crystal & space group & case & method & remark & calculated band gap [eV] & measured \\
\hline
TiSi3C4 & Pmm2 & -0.5% biaxial strain in the (001) plane & MS1 & - & 1.6 & - \\
Ga5B3As8 & R3m & - & r2SCAN meta-GGA & - & 0.4 & - \\
Ga2AlPAs2 & I-4m2 & +3% [100] uniaxial strain, lateral dimensions fixed & SG4 & - & 0.9 & - \\
BiCdO2I & I4mm & - & DSH & - & 2.7 & BiCdO2I (alloy, I4/mmm): band gap = 2.52 eV (nanostructure, optical absorption edge) \\
Zr3RuCd2 & P4/mmm & - & DFT-LDA & - & 0.0 & - \\
NiCo2Si3P6 & C2 & +2.4% (010) biaxial strain, out-of-plane dimension fixed & HSE06 hybrid DFT & doubtful & 0.3 & - \\
Mg3Hf3NiPd5 & Cmm2 & - & SOGGA & - & 0.0 & - \\
Sn3Ge2 & R3m & - & HSE06 hybrid DFT & - & 0.0 & - \\
W2Mo2Se7S & Cm & - & HSE06+D3(BJ) & - & 1.3 & - \\
Ga2PSb & R3m & +1.2% (0001) biaxial strain & r2SCAN meta-GGA & - & 0.0 & - \\
AcKTe2 & P63/mmc & - & HSE06 hybrid DFT & - & 2.5 & - \\
Cd2Fr2BrCl5 & Amm2 & - & LDA+U & - & 3.1 & - \\
KRbCs2F4 & P2/m & lattice parameters set to Cs2RbTlF4 values & SCAN & - & 6.0 & - \\
AlMg2AgO4 & I-42m & - & HSE06 hybrid DFT & - & 2.7 & - \\
NiPdP & P-62m & - & r2SCAN+rVV10 & - & 0.0 & - \\
CdAl & P-6m2 & 1/1 SL & HSE06 hybrid DFT & - & 0.0 & - \\
Y2PdSi & Amm2 & - & HISS & - & 0.0 & - \\
Sn2LaKO6 & Imm2 & - & DFT (PBEsol) & - & 1.8 & - \\
PbSnSeTe & P63mc & - & GW (G0W0 from r2SCAN) & - & 1.0 & - \\
Zr2SnS6 & C2/m & - & HSE06+D3(BJ) & - & 1.2 & - \\
In2GaTeSe2 & P3m1 & - & r2SCAN+D3(BJ) & - & 0.5 & - \\
SnTlBr3 & R3c & - & HSE06 hybrid DFT & - & 3.1 & - \\
GaTlSSe & C2/m & - & r2SCAN meta-GGA & - & 0.6 & - \\
GaScN2 & R-3m & uniaxially strained by +1.6% along [11-20] & HSE06 hybrid DFT & - & 2.6 & - \\
B2BrI5 & Pm & at 4 GPa & B1WC & - & 3.1 & - \\
NaSrBa2 & F-43m & - & rMS-RPBEl & - & 0.0 & - \\
Mg2Ba2As2O & P63/mmc & lattice parameters set to Ba2Mg2Sb2O values & TASK & - & 2.3 & - \\
La2AsSb & P4/mmm & - & TM & - & 0.0 & - \\
Cd5NiO6 & C2/m & - & HISS & - & 2.1 & - \\
RhPt5 & C2/m & +3.6% uniaxial strain along [100] & HSE06 hybrid DFT & - & 0.0 & - \\
WNbSSe3 & P3m1 & - & r2SCAN+D3(BJ) & - & 0.0 & - \\
Mg2Cd3S3Se2 & R3m & - & HSE06 hybrid DFT & - & 2.6 & - \\